Simulation summary

compound & symmetry & system & method & remark & result & experiment \\
\hline
Zn$_7$S$_2$Se$_5$ & R3m, #160 & +2.25% [0001] uniaxial strain & Stillinger-Weber (force field) & - & energy relative to the unstrained structure 3.110 meV atom⁻¹; σ$_{uniaxial}$ (tensile > 0) 2.040 GPa & - \\
Mg3SeTe2 & P3m1 & - & GGA-PBEsol & - & lowest zone-center optical phonon frequency (negative if imaginary) 32.39 cm-1; relative permittivity ε$_r$ (electronic contribution, averaged over directions) 5.391; mean long-wavelength refractive index 2.322 & - \\
Al$_4$HfZrC$_5$ & R3m, #160 & - & MACE-MPA-0 (machine-learned potential) & - & heat of formation -0.4 eV/atom & - \\
AuSn$_2$Sb$_2$ & Aea2, #41 & (001) plane strained biaxially by -2% & SevenNet-0 (machine-learned potential) & - & energy relative to the unstrained structure 1.813 meV atom⁻¹; average in-plane stress (tensile positive) -0.486 GPa & - \\
Li$_8$Se$_3$O & Pm$\bar{3}$m, #221 & - & RPBE & - & computed band gap 2.5 eV & - \\
NdFe6Te8 & R-3 & - & GGA-PBE & - & a-axis lattice constant 9.744 Å; lattice parameter c 12.39 Å & - \\
Fe$_2$PtNi & P2/m, #10 & - & optB88-vdW & - & magnetic moment 1.6 μB/atom & - \\
TaNbAs$_2$ & Imm2, #44 & (001) plane strained biaxially by +0.5% & r²SCAN & - & cell volume per atom 18 Å³ per atom & - \\
FePt4Co3 & P-4m2 & -0.75% biaxial strain in the (001) plane & GGA-PBEsol & - & N(E) within ~0.2 eV of E$_F$ 1.094 states/eV per atom; spin polarisation in the vicinity of the Fermi level -48.09 %; largest on-site spin moment 2.757 Bohr magnetons; energy relative to the unstrained structure 1.550 meV atom⁻¹; average in-plane stress (tensile positive) -2.708 GPa & - \\
NiPd$_3$Ge$_4$ & Pm, #6 & (001) plane strained biaxially by -1.2% & GGA-PBEsol & - & a-axis lattice constant 5.552 Å; cell length b 3.501 Å; lattice parameter c 6.185 Å; crystallographic density D$_x$ 9.232 g/cc; average nearest-neighbor distance 2.431 Å; shortest bond length from Pd to its first coordination sphere 2.413 Å & - \\
Co$_3$Ni$_5$B$_4$ & Amm2, #38 & - & GGA-PBE & - & a-axis lattice constant 4.235 Å; cell length b 7.029 Å; lattice parameter c 7.038 Å; crystallographic density D$_x$ 8.139 g/cc; average nearest-neighbor distance 2.078 Å; shortest bond length from B to its first coordination sphere 1.970 Å & - \\
bcc potassium & - & - & GGA-PBEsol & - & cell volume per atom 71 Å³ per atom & volume 72.23 Å³/atom (78 K, diffraction) \\
SrAg4PbO4 & C2 & -3% biaxial strain in the (010) plane & MACE-MPA-0 (machine-learned potential) & - & energy relative to the unstrained structure 7.883 meV atom⁻¹; average in-plane stress (tensile positive) -2.174 GPa & - \\
Zr3GeO8 & Pmmm & +3% uniaxial strain along [010], other dimensions held & HSE06@PBE & - & computed band gap 2.9 eV & - \\
GeSi$_5$N$_8$ & Pm, #6 & - & SevenNet-l3i5 (machine-learned potential) & - & heat of formation -0.9 eV/atom & - \\
ZrHfSi$_2$ & P2$_1$/m, #11 & - & PET-MAD-S 1.6 (machine-learned potential) & without LO-TO splitting & highest phonon wavenumber at q = 0 (without LO–TO splitting) 403 cm-1 & - \\
GaAlP$_2$ & P3m1, #156 & - & GGA-PBE & - & cell volume per atom 21 Å³ per atom & - \\
BaCaHf$_2$O$_6$ & P4/mmm, #123 & - & GGA-PBE & - & cell volume per atom 14 Å³ per atom & - \\
Zn$_2$SeTe & P3m1, #156 & (11$\bar{2}$0) plane strained biaxially by -1.5% & GGA-PBEsol & - & cell volume per atom 25 Å³ per atom & - \\
YHfCoNi & Pmc2$_1$, #26 & - & PW91 & doubtful: it includes the strain energy of another functional's geometry & heat of formation -0.3 eV/atom & - \\
NaMgAs & P4/nmm & +1.5% uniaxial strain along [001], other dimensions held & GGA-PBE & doubtful & low-frequency dielectric constant 19 & - \\
Co$_4$GeSn & P$\bar{6}$m2, #187 & - & GGA-PBE & - & crystallographic density D$_x$ 9.232 g/cc; average nearest-neighbor distance 2.423 Å; a-axis lattice constant 4.163 Å; lattice parameter c 5.117 Å; mean Sn-site bond distance (CN = 11) 2.619 Å & - \\
HfMoN$_2$ & P$\bar{3}$m1, #164 & (11$\bar{2}$0) plane strained biaxially by -1.6% & SevenNet-l3i5 (machine-learned potential) & - & cell volume per atom 11 Å³ per atom & - \\
TaMo$_3$S$_6$Se$_2$ & Pm, #6 & (001) plane strained biaxially by -1% & PBE+D3(BJ) & - & longest center-to-vertex distance in the S coordination polyhedron 2.427 Å; relative change in the (001) interplanar spacing 0.366 % & - \\
K6PAs & P-6m2 & - & MS2 & - & computed lowest direct band-gap energy E$_{dir}$ 0.472 eV & - \\
fcc copper & - & (001) plane strained biaxially by -1% & EAM (force field) & - & energy relative to the unstrained structure 0.856 meV atom⁻¹; average in-plane stress (tensile positive) -1.202 GPa & - \\
Cd$_2$LaSbO$_6$ & R$\bar{3}$, #148 & - & GGA-PBEsol & without LO-TO splitting & highest phonon wavenumber at q = 0 (without LO–TO splitting) 682 cm-1 & - \\
MgTiSe3 & Cm & - & MACE-MPA-0 (machine-learned potential) & - & lowest zone-center optical phonon frequency (negative if imaginary) 28.53 cm-1 & - \\
Ga$_2$InAs$_2$Sb & Cm, #8 & - & PBE+D3 & - & heat of formation -0.3 eV/atom & - \\
ZrRe$_2$Mo & P2/m, #10 & P = 10 GPa & MACE-MPA-0 (machine-learned potential) & - & cell volume per atom 16 Å³ per atom & - \\
As$_2$Se & I4$_1$/amd, #141 & - & GGA-PBEsol & - & computed band gap 0.0 eV & - \\
Ti3NiSi4 & Pm & -1.5% biaxial strain in the (100) plane & GGA-PBEsol & - & N(E) within ~0.2 eV of E$_F$ 0.467 states/eV per atom; energy relative to the unstrained structure 5.852 meV atom⁻¹; average in-plane stress (tensile positive) -4.412 GPa & - \\